{"formula": "tetragonal In₂S₂Te", "sg": "I4/mmm", "xc": "PET-OMat-S (machine-learned potential)", "remark": "doubtful: it relaxed to a cell whose proportions differ from the given one's by over 8%", "formation energy [eV/atom]": -0.04}
{"formula": "HfGeO4", "sg": "I41/a", "xc": "DFT (PBE)", "incompressibility [GPa]": 211, "experiment": "bulk modulus = 242 GPa (high-pressure angle-dispersive powder X-ray diffraction)"}
{"formula": "tetragonal CaMg₂Pb", "sg": "P4/mmm", "xc": "WC", "density of states N(E) averaged over approximately E_F ± 0.2 eV [states/eV per atom]": 0.545, "mean magnitude of the group velocity on the Fermi surface [10⁵ m/s]": 6.622}
{"formula": "monoclinic ordered Ga₀.₅Al₀.₅N", "sg": "Pm", "case": "(100) plane strained biaxially by +1.5%", "xc": "DFT (PBEsol)", "longest Ga bond length in the first coordination shell [Å]": 2.137, "strain along the (100) plane normal [%]": -0.665}
{"formula": "hexagonal CuNb", "sg": "P6̄m2", "xc": "MACE-MPA-0 (machine-learned potential)", "volume per atom [Å^3/atom]": 15.8}
{"formula": "Nb2GaC MAX phase", "sg": "P63/mmc", "xc": "PET-OMat-S (machine-learned potential)", "formation energy [eV/atom]": -0.55}
{"formula": "MgSiN2", "sg": "P3m1", "xc": "DFT (PBE)", "volume per atom [Å^3/atom]": 11.1}
{"formula": "B2 HgLi", "case": "uniaxially strained by +1.5% along [110], zero transverse strain", "xc": "DFT (PBEsol)", "remark": "without LO-TO splitting", "maximum zone-center phonon frequency (no LO-TO splitting) [1/cm]": 282}
{"formula": "cubic MgO", "sg": "F4̄3m", "case": "constrained to the ZnO lattice", "xc": "DFT (r2SCAN)", "Poisson's ratio (Voigt–Reuss–Hill average)": 0.338, "experiment": "unstrained MgO (rock salt, Fm-3m): Poisson's ratio = 0.182 (298 K, Hill average of single-crystal elastic constants, ultrasonic pulse)"}
{"formula": "orthorhombic Pt₃Ru₇", "sg": "Amm2", "case": "-1.2% strain applied along the [001] axis", "xc": "PET-MAD-S 1.6 (machine-learned potential)", "volume per atom [Å^3/atom]": 13.9}
{"formula": "monoclinic Al₃Ga₃In₂N₈", "sg": "Cm", "xc": "HSE06@PBE", "computed smallest valence-to-conduction band gap at the same k-point [eV]": 2.412}
{"formula": "trigonal ordered SnS₁.₆Se₀.₄", "sg": "P3̄m1", "xc": "DFT (PBEsol)", "hole effective mass (harmonic mean over directions) [m0]": 0.430}
{"formula": "cubic AlMg₂Pd", "sg": "F4̄3m", "case": "constrained to the Li₂PdAl lattice", "xc": "DFT (r2SCAN)", "density of states N(E) averaged over approximately E_F ± 0.2 eV [states/eV per atom]": 0.222, "mean magnitude of the group velocity on the Fermi surface [10⁵ m/s]": 10.76}
{"formula": "monoclinic AlInN₆Sc₄", "sg": "C2/m", "xc": "DFT (r2SCAN)", "computed band gap E_g [eV]": 1.35}
{"formula": "rhombohedral FeMnO₃", "sg": "R3̄", "xc": "PBE+rVV10L", "density of states N(E) averaged over approximately E_F ± 0.2 eV [states/eV per atom]": 0.377, "spin polarisation in the vicinity of the Fermi level [%]": -99.99, "largest local magnetic moment (spin contribution) [μ_B]": 3.550}
{"formula": "ZnAsS", "sg": "Pnma", "xc": "DFT (LDA)", "volume per atom [Å^3/atom]": 21.3}
{"formula": "PbSn3O8", "sg": "Cmmm", "xc": "revPBE", "formation energy [eV/atom]": -1.24}
{"formula": "Bi2SSeTe", "sg": "R3m", "xc": "optB88-vdW", "volume per atom [Å^3/atom]": 31.1}
{"formula": "rhombohedral ordered Al₁.₅Ga₀.₅O₃", "sg": "R3", "xc": "DFT (PBE)", "density ρ [g/cm3]": 4.515, "mean nearest-neighbour distance [Å]": 1.887, "lattice constant a [Å]": 4.871, "cell parameter along the c axis [Å]": 13.24, "mean bond length between the Al site and its 6 nearest neighbours [Å]": 1.937}
{"formula": "α-Al₂O₃", "sg": "R3̄c", "case": "(0001) plane strained biaxially by -2.4%", "xc": "DFT (PBE)", "lowest Γ-point phonon frequency excluding acoustic modes (imaginary reported as negative) [1/cm]": 299.9, "average electronic part of the relative permittivity": 3.212, "experiment": "unstrained Al2O3 (R-3c): electronic permittivity = 3.1 (single crystal, 300 K)"}
{"formula": "hexagonal MoS₂Se₂W", "sg": "P6̄m2", "xc": "DFT (r2SCAN)", "CBM effective mass [m0]": 0.62}
{"formula": "RhMg", "sg": "Pm-3m", "case": "on the lattice of RhAl", "xc": "RPBE", "density of states N(E) averaged over approximately E_F ± 0.2 eV [states/eV per atom]": 0.526, "mean magnitude of the group velocity on the Fermi surface [10⁵ m/s]": 6.795}
{"formula": "trigonal Al₂BiLaO₆", "sg": "P3̄m1", "case": "constrained to the LaYAl₂O₆ lattice", "xc": "revTPSS", "CBM effective mass [m0]": 0.44}
{"formula": "orthorhombic ordered Hf₀.₅Zr₀.₅O₂", "sg": "Cmmm", "case": "(001) plane strained biaxially by +0.5%", "xc": "SevenNet-l3i5 (machine-learned potential)", "volume per atom [Å^3/atom]": 13.1}